DFT results

| Crystal | Symmetry | Theory | Bulk modulus in HSE06 [GPa] | Shear modulus in HSE06 [GPa] | Young's modulus in HSE06 [GPa] | observed |
|---|---|---|---|---|---|---|
| orthorhombic Rb2AuSb | #63 | hybrid DFT (HSE06) | 16 | 6 | 17 | - |
| Nowotny–Juza LiZnP | - | hybrid DFT (HSE06) | 69 | 56 | 132 | - |
| alpha-TeO2 | #92 | hybrid DFT (HSE06) | 31 | 26 | 61 | bulk modulus 45.3 GPa (single crystal, 303 K, resonant ultrasound spectroscopy), shear modulus 20.4 GPa (paratellurite, 298 K, isotropic average), Young's modulus 45 GPa |
| tetragonal Zn2TiGeN4 | #82 | hybrid DFT (HSE06) | 178 | 80 | 209 | - |